Sn2S3Se [Imm2] (+1.5% biaxial strain in the (001) plane, other dimensions held) was studied in DFT-PBEsol, where its calculated smallest valence-to-conduction band gap at the same k-point equals 0.710 eV.
Within DFT-PBE, Mg1 O6 Zn5 [P31m, #157] is found to have a calculated smallest valence-to-conduction band gap at the same k-point of 1.124 eV.
Be1 Cd3 Se2 Te2 [P3m1, #156] was studied in AM05, where its calculated smallest valence-to-conduction band gap at the same k-point equals 0.595 eV.
wurtzite ZnO [P63mc] (-1.5% biaxial strain in the (0001) plane) was studied in GW (G₀W₀@PBE), where its calculated smallest valence-to-conduction band gap at the same k-point equals 2.021 eV. As measured, unstrained ZnO (P63mc) has a band gap of 3.4 eV.
rock-salt aluminium nitride (-3% equibiaxial strain in (110)) was studied in GW (G₀W₀@PBE), where its calculated smallest valence-to-conduction band gap at the same k-point equals 7.591 eV. Measurements on AlN (F-43m) find a smallest direct gap of 5.93 eV (film, spectroscopic ellipsometry).
Within mBJ, Cu3 Sc1 Se3 [R-3, #148] (at 5 gigapascals) is found to have a calculated smallest valence-to-conduction band gap at the same k-point of 1.320 eV.
Within WC, Ga1 In1 S3 [R3c, #161] is found to have a calculated smallest valence-to-conduction band gap at the same k-point of 0.384 eV. When Ga1 In1 S3 (P61) is measured, the band gap is 2.73 eV (imaging spectroscopic ellipsometry).
In3GaS4 [Cm] (on the lattice of In3GaSe4) was studied in HSE06@PBE, where its calculated smallest valence-to-conduction band gap at the same k-point equals 1.052 eV.
4H-carborundum (-1.2% equibiaxial strain in (0001)) was studied in HSE06@PBE, where its calculated smallest valence-to-conduction band gap at the same k-point equals 4.377 eV. Experimentally, unstrained SiC (3C, F-43m) has a smallest direct gap of 6.0 eV (298 K).
ScAlO3 (scandium orthoaluminate) [R3m, #160] (+2% [11-20] uniaxial strain, lateral dimensions fixed) was studied in rev-vdW-DF2, where its calculated smallest valence-to-conduction band gap at the same k-point equals 4.364 eV.
YTaO4 (yttrium orthotantalate) [P-4m2, #115] (at 4 gigapascals) was studied in DFT-PBEsol, where its calculated smallest valence-to-conduction band gap at the same k-point equals 2.780 eV. Measurements on YTaO4 (C2/c) at ambient pressure find a band gap of 5.0 eV (transmittance).
ordered In0.25Ga0.75N [P-4m2, #115] was studied in DFT-PBEsol, where its calculated smallest valence-to-conduction band gap at the same k-point equals 0.862 eV. Experimentally, In0.25Ga0.75N (alloy, P63mc) has a band gap of 2.55 eV (film, 105 nm, 295 K, optical transmission).
Within WC, chalcopyrite magnesium silicon arsenide [I-42d, #122] is found to have a calculated smallest valence-to-conduction band gap at the same k-point of 1.071 eV. Experimentally, it has a band gap of 1.83 eV.
CdHgZnS3 [P3m1] (+4.5% shear strain between [1-100] and [11-20]) was studied in DFT-PBE, where its calculated smallest valence-to-conduction band gap at the same k-point equals 0.495 eV.
KAuO2 (potassium aurate(III)) [Cmcm, #63] ([001] axis strained uniaxially by -1%) was studied in PBE+D3, where its calculated smallest valence-to-conduction band gap at the same k-point equals 1.893 eV.
Within PBE+D3(BJ), ordered In0.5Ga0.5Se0.5Te0.5 [Cm, #8] (+0.75% equibiaxial strain in (100)) (remark: doubtful: the gap is so narrow that the bands may be crossed or inverted) is found to have a calculated smallest valence-to-conduction band gap at the same k-point of 0.086 eV.
GaAl2B3N6 [P3m1] was studied in HSEsol, where its calculated smallest valence-to-conduction band gap at the same k-point equals 5.154 eV.
Within r2SCANh, Al3InN4 [Cmmm] is found to have a calculated smallest valence-to-conduction band gap at the same k-point of 4.914 eV.
Within vdW-DF-cx, Rb2Te (dirubidium telluride) [P63/mmc, #194] (at 3 gigapascals) is found to have a calculated smallest valence-to-conduction band gap at the same k-point of 2.014 eV.
Cs3 Ga1 O3 [C2/m, #12] was studied in DFT-PBE, where its calculated smallest valence-to-conduction band gap at the same k-point equals 3.016 eV.
Within HSEsol, ordered In0.6Al0.4P [R3m, #160] is found to have a calculated smallest valence-to-conduction band gap at the same k-point of 2.013 eV. Measurements on In0.6Al0.4P (alloy, P63mc) find a band gap of 2.23 eV (nanostructure, 300 K, photoluminescence).
ordered Hf0.25Zr0.75O2 [I-42m, #121] was studied in RPBE, where its calculated smallest valence-to-conduction band gap at the same k-point equals 4.096 eV.
t-hafnium(IV) oxide ([001] axis strained uniaxially by +1%) was studied in GW (G₀W₀@PBE), where its calculated smallest valence-to-conduction band gap at the same k-point equals 6.259 eV. In experiments on unstrained HfO2 (monoclinic, P21/c), the smallest direct gap is 5.61 eV (powder, 300 K, diffuse reflectance).
ordered AlAs0.75Sb0.25 [Amm2, #38] (cell parameters taken from Ga4As3Sb) was studied in DFT-PBEsol, where its calculated smallest valence-to-conduction band gap at the same k-point equals 0.684 eV.
Within PBE0@PBE, As2 Ga3 Sb1 [Imm2, #44] is found to have a calculated smallest valence-to-conduction band gap at the same k-point of 1.332 eV.
B1 Ga1 P2 [R3m, #160] (+1% [0001] uniaxial strain, lateral dimensions fixed) was studied in HSE06@PBE, where its calculated smallest valence-to-conduction band gap at the same k-point equals 2.126 eV.
Within HSE06@PBE, high-temperature clinoenstatite (MgSiO3) [C2/c] (-0.5% biaxial strain in the (010) plane) is found to have a calculated smallest valence-to-conduction band gap at the same k-point of 6.578 eV. In the lab, unstrained MgSiO3 (enstatite, Pbca) shows a band gap of 8.8 eV (300 K, normal-incidence specular reflectance).
Mn1 Rb1 Sb1 [P4/nmm, #129] (+3% equibiaxial strain in (001)) was studied in DFT-PBEsol, where its calculated smallest valence-to-conduction band gap at the same k-point equals 0.823 eV.
Ba2 O6 Te1 Zn1 [Fm-3m, #225] was studied in HSE06@PBE, where its calculated smallest valence-to-conduction band gap at the same k-point equals 2.373 eV.
Within r2SCAN+rVV10, α-HgI2 [P42/nmc] (+2.4% biaxial strain in the (001) plane, other dimensions held) is found to have a calculated smallest valence-to-conduction band gap at the same k-point of 1.360 eV. When unstrained HgI2 (tetragonal, P42/nmc) is measured, the band gap is 2.13 eV (300 K, direct).
Within PW91, TiZrS4 [P-3m1] is found to have a calculated smallest valence-to-conduction band gap at the same k-point of 0.369 eV.
Within GW (G₀W₀@PBE), SrTiO3 (strontium titanium trioxide) [P4mm, #99] is found to have a calculated smallest valence-to-conduction band gap at the same k-point of 3.736 eV. Experimentally, SrTiO3 (cubic perovskite, Pm-3m) has a smallest direct gap of 3.75 eV.